wadsleyite (Mg2SiO4): theory against experiment

Shear modulus: calculated: r2SCAN+rVV10 117 GPa; r2SCAN 115 GPa | experiment: 113.9 GPa (wadsleyite, polycrystal, anhydrous, resonance ultrasound spectroscopy); 111 GPa (wadsleyite, polycrystal, 298 K, ultrasonic interferometry); 114 GPa (β-phase, 298 K, Voigt-Reuss-Hill average)
Bulk modulus: calculated: r2SCAN 172 GPa; r2SCAN+rVV10 176 GPa | experiment: 170 GPa (Brillouin scattering); 172.6 GPa (β, 300 K, isothermal)
Formation energy: calculated: PBEsol -2.856 eV/atom; SevenNet-l3i5 (machine-learned potential) -2.766 eV/atom; the RPA on formation and cohesion (on r2SCAN's orbitals) -3.12 eV/atom; r2SCAN -3.041 eV/atom; r2SCAN+D3(BJ) -3.094 eV/atom; MACE-MPA-0 (machine-learned potential) -2.915 eV/atom; r2SCAN+rVV10 -3.095 eV/atom; HSE06 -2.886 eV/atom | experiment: -2142 kJ/mol, or -3.1715 eV/atom (formation enthalpy, β, 298 K); -2142 kJ/mol, or -3.1715 eV/atom (formation enthalpy, β, 298 K, assessed from calorimetry and phase equilibria); -2147 kJ/mol, or -3.179 eV/atom (formation enthalpy, powder, 298 K, drop-solution calorimetry)
Longitudinal speed of sound: calculated: r2SCAN 9.68 km/s | experiment: 9.69 km/s (wadsleyite); 9.65 km/s (Brillouin scattering); 9.55 km/s (β, polycrystal, 298 K, ultrasonic)
Transverse speed of sound: calculated: r2SCAN 5.76 km/s | experiment: 5.75 km/s (Brillouin scattering)